Computed values

orthorhombic PbZnSe₂ (lead zinc selenide) [Pmc2₁, no. 26] by PBEsol → electron effective mass 0.47 electron masses
Mg4ZnCdO6 [C2], +2% uniaxial strain along [010], other dimensions held by PET-MAD-S 1.6 (machine-learned potential) → energy relative to the unstrained cell 3.626 meV/atom, uniaxial stress, positive in tension 5.574 GPa
Ag9Al5Si [R3] by PET-OMAD-S (machine-learned potential) → formation energy 0.0 eV per atom
cubic perovskite KMnCl₃, -2% biaxial strain in the (111) plane by HISS → electron effective mass 0.35 electron masses
Mg2Sc2Mn [I4/mmm] by PET-OMat-S (machine-learned potential) (remark: without LO-TO splitting) → highest zone-center phonon 236 cm⁻¹
B-Ta2O5 [C2/c] by HSE06 → volume 12 Å³ per atom; vs expt.: Ta2O5 (Pmmm): volume 12.73 Å³/atom (diffraction)
rhombohedral BaCaBiBr (barium calcium bismuth bromide) [R3̄m, no. 166], -1.5% uniaxial strain along [1-100] by PBEsol → volume 38 Å³ per atom
Hf2NiSi2 [C2/m] by PBEsol → bulk modulus 176 GPa